crystal, space group, system, functional, remark, result, observed
Si, -, "B–Zn complex (B_{Si}–Zn_{Si}), spin magnetic moments of 0 and 1 μB in charge states -1 and -2, respectively", HSE, the pair isn't bound at some charges; such values missed their lab check, emission width at 0 K (hole capture at charge -2) 0.12 eV, -
an extra Mo atom in amorphous Ga2O3, -, Fermi level at mid-gap, r2SCAN+rVV10 on r2SCAN geometries, not checked against measurements; a learned potential made the glass; a higher charge may be more stable, most stable charge state 4 e, -
Al(CH3)2Cl/RuO₂(110) (clean surface), -, "coverage 0.85 × 10¹⁴ cm⁻², molecular state", r2SCAN+rVV10, "this method missed its lab check; partly dissociated, with a bond stretched by over 18%; the slab's magnetism is unchecked; the slab's magnetism is probably much exaggerated; at best metastable, as a reacted form is lower in r2SCAN+rVV10", adsorption energy (against half a free [AlMe2Cl]2 molecule) -2.29 eV, -
gas-phase abstraction Al(CH3CH(CH3)O)(CH3)2 + CH3 → Al(CH3CH(CH3)O)(CH2)(CH3) + CH4, -, -, ωB97X-D3(BJ), -, C-H distance (reacting bond in the first reactant) 1.10 Å; C-H Mayer bond order (reacting bond in the first reactant) 0.93; Hirshfeld charge on the Al in the first reactant 0.61 e; Hirshfeld charge on the C at the reaction site in the first reactant -0.31 e, -
"amorphous multicomponent oxide with In, Ga and Zn cations in a mole ratio of 5:1:3", -, "O atom (neighbours Zn at 2.02 Å (which has 4 O), Zn at 2.06 Å (4 O), In at 2.20 Å (6 O)), no defects, quench #3, broadening = 1 eV, energy calibrated to expt. ZnO peak", r2SCAN with a full core hole, not checked against measurements; a learned potential made the glass, peak cross-section of the O K-edge absorption (1st of 3 peaks) 0.94 Mb; peak cross-section of the O K-edge absorption (2nd of 3 peaks) 0.71 Mb; peak cross-section of the O K-edge absorption (3rd of 3 peaks) 0.51 Mb, -
L12 Al₃Lu, -, r2SCAN lattice parameters and atomic positions, LAK + Boltzmann transport with a constant mean free path, the same calculation in r2SCAN missed its lab check, apparent carrier density from the size of the mean Hall coefficient at 295 K 10.8 ×10²² cm⁻³; Hall mobility at 295 K per nm of mean free path 0.435 cm²/(V s), -
the aqueous cleavage of the Si-O bond of SiF3-OSi(OH)2F (a cluster model of SiO2) by water, -, "3 further explicit waters, in pure water, associative path", LC-ωPBE-D3(BJ)/SMD//B3LYP-D4, this method missed its lab check; the change with temperature is unreliable, "log10 of the Eyring rate per bond in s⁻¹ (80 °C, in pure water) 7.9; log10 of the Eyring rate per bond in s⁻¹ (160 °C, in pure water) 7.1", -
Hf, P6₃/mmc, "slip by 1/3[1̄21̄0] on the (101̄0) plane, biaxially stretched by 2% in the plane", RPBE on r2SCAN geometries, not checked against measurements, unstable stacking fault energy (relaxed only along the normal) 466 mJ/m², -
isolated neutral Xe–Os diatomic system, -, "lowest electronic state found, unrestricted calculation", scalar-relativistic r2SCAN, -, expectation value of S² (0.4 Å apart) 0.00; expectation value of S² (0.45 Å apart) 0.00; expectation value of S² (0.5 Å apart) 0.00; expectation value of S² (0.6 Å apart) 2.02; expectation value of S² (0.7 Å apart) 0.00; expectation value of S² (0.8 Å apart) 0.00, -
TiO₂ in its rutile form, -, "(110) film clamped to the lattice of RuO2, space group Cmm2, the ideal rutile cell's axes a ≤ b", GGA-PBEsol, "the same calculation in r2SCAN+rVV10 missed its lab check; the cell is polar, so this may be a frozen ferroelectric's response; r2SCAN+rVV10 missed a lab check of how strain shifts anatase's soft mode; undoped rutile TiO2 comes out much too soft", soft-mode frequency along a 141 cm-1; soft-mode frequency along b 141 cm-1; soft-mode frequency along c 171 cm-1; soft-mode share of the ionic permittivity along a 0.61; soft-mode share of the ionic permittivity along b 0.61; soft-mode share of the ionic permittivity along c 0.14, -
perovskite SrTiO3 with 1 La for Sr and 1 Al for Ti in 4 formula units, -, "lowest arrangement found, (111) film at 0% biaxial strain, space group P1, pseudocubic axes a ≤ b ≤ c", r2SCAN+rVV10, not checked against measurements; for one orientation of the dopants, lattice constant a 3.856 Å; lattice constant b 3.857 Å; lattice constant c 3.882 Å; volume per formula unit 57.74 Å³; mean bond angle at the anions that join octahedra 172.1 degrees; largest deviation of a cell angle from 90° 0.3 degrees, -
NiSi, Pnma, -, RPBE on rescaled r2SCAN geometries, -, energy of formation -0.47 eV/atom, "formation enthalpy -86.3 kJ/mol, or -0.447 eV/atom"
the gas-phase reaction AlH2(iPr-amd) → AlH2(CH3) + CH3CH(CH3)NC(CH3)NCHCH3, -, "iPr-amd: N,N'-diisopropylacetamidinate", r2SCAN-D4//PBE0-D3(BJ), the same calculation in ωB97M-V missed its lab check, reaction enthalpy at 298 K 275.8 kJ/mol, -
surface reaction CH₃OH_ads → CH₃_ads + OH_ads over Mo(111), -, -, harmonic transition-state theory on optB88-vdW//rev-vdW-DF2, the same calculation in rev-vdW-DF2 missed its lab check on barriers, "log10 of the forward rate constant in s⁻¹ (200 °C) 2.9; log10 of the forward rate constant in s⁻¹ (300 °C) 4.5; log10 of the forward rate constant in s⁻¹ (400 °C) 5.6; log10 of the backward rate constant in s⁻¹ (300 °C, per site at unit coverages) -9.4; log10 of the reaction probability per collision from the gas (300 °C) -3.7", -
PtAl₂, Fm3̄m, "CaF2-type, under uniaxial tensile stress along [110]", r²SCAN, -, "transverse strain (along [001], at 1% tensile strain) -0.5 %; transverse strain (along [001], at 2.5% tensile strain) -1.1 %; transverse strain (along [001], at 5% tensile strain) -1.9 %; transverse strain (along [001], at 7.5% tensile strain) -2.3 %; transverse strain (along [001], at 10% tensile strain) -2.8 %; transverse strain (along [001], at 12.5% tensile strain) -3.2 %", -
non-crystalline silicon oxycarbide containing 9 atom % C but no H (simulation cell Si₄₂C₁₀O₆₄), -, "reaction Si-O + NH3 → Si-NH2 + H-O of one molecule with one Si-O bond, attack at the Si of one SiO4 unit, 1.61 Å bond taken as typical, leaving O shared by 2 Si with a bridging angle of 129°", r2SCAN on r2SCAN+rVV10 geometries, not checked against measurements; the glass is a bond-switching model, energy of the molecule beside the bond before it reacts (relative to the free gas and the empty glass) -0.26 eV, -
the intermediate in the aqueous cleavage of the Si-N bond of Si(OH)2-NH in the ring Si(OH)2NH(SiH2NH) (a cluster model of silicon nitride) by HF2⁻, -, "3 further explicit waters, etchant at 1 mol/L, associative path; at this point: adduct", ωB97M-V/SMD//B3LYP-D4, -, Si-N Wiberg bond order (bond to the leaving group) 0.27; intrinsic atomic orbital charge on the central Si 1.88 e; intrinsic atomic orbital charge on the leaving N -0.99 e; Si-F Wiberg bond order (new bond) 0.54, -
ligand substitution [Bi(H₂O)₈]³⁺ + CH₂N₅⁻ → [Bi(CH₃N₅)(OH)(H₂O)₄]²⁺ + 3 H₂O in water, -, "ligand, in any protonation state: 5-aminotetrazolate", ωB97M-V/SMD//B3LYP-D4 with 12 explicit outer waters, this method missed its lab check; the method's mean absolute error on like measurements is 1.8 log units, log10 of the binding constant at 25 °C 4.3; standard Gibbs energy of reaction at 25 °C -24.4 kJ/mol, -
GaN, -, "interstitial F (Fᵢ), spin magnetic moments of 0 and 1 μB in charge states +1 and 0, respectively", DD-r2SCAN, "one charge is never the lowest (negative U); one vibration describes it poorly; from an extrapolated curve; such barriers missed their lab check, and real ones can be far lower", classical capture barrier from the configuration-coordinate curves (electron capture at charge +1) 0.04 eV, -
V_O–S complex near the a-Al₂O₃/a-InGaZn₄O₇ interface, -, "d_int = 0.1 Å (in a-Al₂O₃, from interface #1)", TASK, one site in one model; the glass itself may hold the carrier; the defect moves or rebonds away from this site; includes a wider rearrangement of the stack; its depth differs with its charge; the same calculation in HSE06 missed its lab check, transition level above valence band of amorphous InGaZn4O7 (+2/0) 0.53 eV, -
non-crystalline In-Ga oxide of metal composition In:Ga = 3:1, -, "O atom (bonded to 2 In and 1 Ga; 3.82 Å from the defect) at an O vacancy holding one H (charge +1; as H on metal; the missing O was bonded to 1 In and 2 Ga; nearest metals Ga at 2.1 Å, In at 2.3 Å, Ga at 2.7 Å, Ga at 3.3 Å and In at 3.5 Å)", r²SCAN, "not checked against measurements; a learned potential made the glass; without the cell's charged background, about 0.2 eV higher per unit of positive charge; with the core hole its sign may differ", initial-state O 1s binding-energy shift (relative to its element's mean in the defect-free film) -0.63 eV; initial-state O 1s binding-energy shift (relative to the same atom without the defect) 0.26 eV, -
Al₂NiSc, Cmcm, -, RPBE, not checked against measurements, Fermi surface area summed over both spins 18.7 Å⁻²; mean Fermi velocity 4.84 ×10⁵ m/s; density of states at the Fermi level 0.455 states/(eV atom), -
vacant O site in amorphous In–Ga–Zn oxide (In:Ga:Zn = 1:3:2), -, site-averaged value, HSE, "a learned potential made the glass; probably too shallow; leaves out levels buried in the valence band, so may be too shallow", filled Kohn-Sham defect level relative to the conduction band minimum (charge 0) -1.86 eV, -
[RuCl₂(CO)₃]2 + O₃ thermal ALD of Ru on an Ru(0001) substrate, -, "doses: 10 Pa for 2 s then 100 Pa for 10 s, with 5 s purges", a mean-field microkinetic model on r2SCAN+rVV10//rev-vdW-DF2 (worse than guessing on published processes), "this model missed its lab check; the model has no sink for the precursor's carbon, so any that stays limits growth; no growth of Ru, with solid RuO2 favoured; that may be false, as this functional puts deposition too far uphill; the outcome rests on a by-product's vapour pressure, which is very unsure", net Ru growth per cycle (400 °C) 0.00 atoms/nm², -
CH2CHCHCO adsorbed on Ir(211), -, -, optB88-vdW//rev-vdW-DF2, the same calculation in rev-vdW-DF2 missed its lab check, "adsorption energy (negative if bound) -3.43 eV; formation energy (against CH4(g), H2O(g) and H2(g)) 2.87 eV", -
"amorphous multicomponent oxide with In, Ga and Zn cations in a mole ratio of 3:1:2", -, "13 O atoms (those within 4 Å of the defect) at an O vacancy holding one H (charge +1; as H on metal; the missing O was bonded to 1 In, 1 Ga and 2 Zn; nearest metals Zn at 2.0 Å, Zn at 2.0 Å, In at 2.5 Å, Ga at 2.9 Å and Ga at 3.2 Å)", r²SCAN, "not checked against measurements; a learned potential made the glass; without the cell's charged background, about 0.2 eV higher per unit of positive charge", mean initial-state O 1s binding-energy shift (relative to the same atoms without the defect) 0.04 eV, -
α-cristobalite SiO₂(101) slab terminated by 4.9 single Si–OH groups per nm² of surface, -, "etch step (*O)3Si(NH2) + HF(g) + H2O(g) → (*O)2SiF(NH2) + *OH + H2O(g) (HF breaking the Si-O back bond, with H2O as the proton's relay), periodic slab with a lateral area of 1.63 nm²", r2SCAN+rVV10, not checked against measurements; a better way to the gas may need less, desorption energy of the gaseous product 0.52 eV, -
interstitial H at the coincidence interface of Si-terminated CoSi2(111) with Si-terminated 3C-SiC(111), -, "most stable interstitial site, one solute atom per 1.10 nm², matched at 9:13 surface cells, rotated by 13.9°, SiC strained by 1.5% and 1.5%", r²SCAN, "not checked against measurements; an idealized interface, with no sites tried inside the SiC", segregation energy from an interstitial site in bulk CoSi2 (negative if bound) -1.13 eV, -
an O vacancy in amorphous In-Zn oxide (In:Zn = 1:1), -, "Fermi level at the conduction band minimum, against ½O2", HSE, a learned potential made the glass; not checked against measurements, standard deviation over samples of the formation energy at the most stable site (charge +2) 0.24 eV; standard deviation over samples of the formation energy at the most stable site (charge 0) 0.20 eV, -
non-crystalline In-Ga oxide of metal composition In:Ga = 1:1, -, "O atom (bonded to 3 In at 2.04 to 2.10 Å), melt-quench model no. 1, without defects", HSE06 on r2SCAN geometries, such values missed their lab check; a learned potential made the glass, quadrupole coupling C_Q of ¹⁷O 5.47 MHz, -
Al₃Sc, Pm3̄m, "I bound to the Al vacancy, I coordination: 4 Sc + 8 Al", PBEsol on rescaled r2SCAN geometries, "not checked against measurements; the small cell strains the interstitial, raising its energy", "binding energy of interstitial I to the vacancy (positive if they attract, without zero-point energy) 4.26 eV; binding energy of interstitial I to the vacancy (positive if they attract, with zero-point energy from r2SCAN) 4.26 eV", -
InN, -, "interstitial F (Fᵢ), each chemical potential set to the energy per atom of the pure element", rev-vdW-DF2 with HSE06 band edges, an unsure finite-size correction; a lower state may be missing; not checked against measurements, formation energy with Fermi level in mid gap -0.76 eV; most stable charge with Fermi level in mid gap -1 e, -